DFT results

CuGe$_2$SnTe$_5$ [P3m1]; rev-vdW-DF2; average volume per atom 26.8 Å³ per atom
BiInTa$_2$Se$_8$ [P2], at 0.5 GPa; optB88-vdW; average volume per atom 26.2 Å³ per atom
Hg$_5$STe$_4$ [R3m]; SevenNet-l3i5 (machine-learned potential); average volume per atom 34.9 Å³ per atom
Ni$_2$P [Fm-3m]; DFT (PBEsol); average volume per atom 11.6 Å³ per atom [measured: Ni2P (P-62m): volume = 11.17 Å³/atom (diffraction)]
TaMoSTe3 [P3m1], -2.4% uniaxial strain along [1-100]; optB88-vdW; average volume per atom 25.3 Å³ per atom
HgS [P6$_3$mc], at 12 GPa; DFT (PBEsol); average volume per atom 22.2 Å³ per atom [measured: HgS (F-43m) at ambient pressure: volume = 25.05 Å³/atom (diffraction)]
WMoN$_2$ [Cc]; MACE-MPA-0 (machine-learned potential) (remark: doubtful); average volume per atom 9.9 Å³ per atom
WMoAl$_{10}$ [P312], biaxial ε$_∥$ = -1%, (10-10) plane; EAM (force field); average volume per atom 16.8 Å³ per atom
Ti2NbVSi4 [Pmmm], -3% biaxial strain in the (001) plane; PET-MAD-S 1.6 (machine-learned potential); average volume per atom 13.9 Å³ per atom
CrMnPBi [P3m1]; DFT (PBEsol); average volume per atom 16.6 Å³ per atom
zincblende MgSe; TPSS; average volume per atom 26.8 Å³ per atom
GeSi4C [P3m1]; PET-OMAD-S (machine-learned potential); average volume per atom 17.2 Å³ per atom
MgAl [R-3m], uniaxial strain ε = -3% along [1-100]; DFT (r2SCAN); average volume per atom 18.7 Å³ per atom
Mg$_3$PAs [Pmm2], biaxial ε$_∥$ = +3%, (001) plane; DFT (PBEsol); average volume per atom 23.7 Å³ per atom
GeSi$_7$ [P-43m]; GFN1-xTB (tight binding); average volume per atom 22.3 Å³ per atom
HfMo [Cmmm]; DFT (PBE); average volume per atom 18.4 Å³ per atom
Mg$_2$Pb [P-3m1]; DFT (LDA); average volume per atom 24.4 Å³ per atom [measured: Mg2Pb (Fm-3m): volume = 26.38 Å³/atom (293 K, diffraction)]
Bi$_3$Te$_2$Se [P3m1]; PET-OMAD-S+D3(BJ) (machine-learned potential); average volume per atom 30.1 Å³ per atom
SnGe$_9$ [Imm2], at 4 GPa; PBE+D3; average volume per atom 23.5 Å³ per atom
LiIrZn2 [Fm-3m]; DFT (PBEsol); average volume per atom 13.2 Å³ per atom
β-MgPd$_3$; DFT (r2SCAN); average volume per atom 15.2 Å³ per atom
GdH3O3 [P63/m], -0.5% biaxial strain in the (0001) plane; DFT (PBE); average volume per atom 9.2 Å³ per atom [measured: unstrained GdH3O3 (P63/m): volume = 9.00 Å³/atom (diffraction)]
Bi$_6$Te$_5$Se [P3m1], biaxial ε$_∥$ = -3%, (0001) plane; GFN1-xTB (tight binding); average volume per atom 29.6 Å³ per atom
MnPtGa [P63/mmc], -0.8% biaxial strain in the (0001) plane; optB86b-vdW; average volume per atom 14.4 Å³ per atom [measured: unstrained MnPtGa (P63/mmc): volume = 15.08 Å³/atom (diffraction)]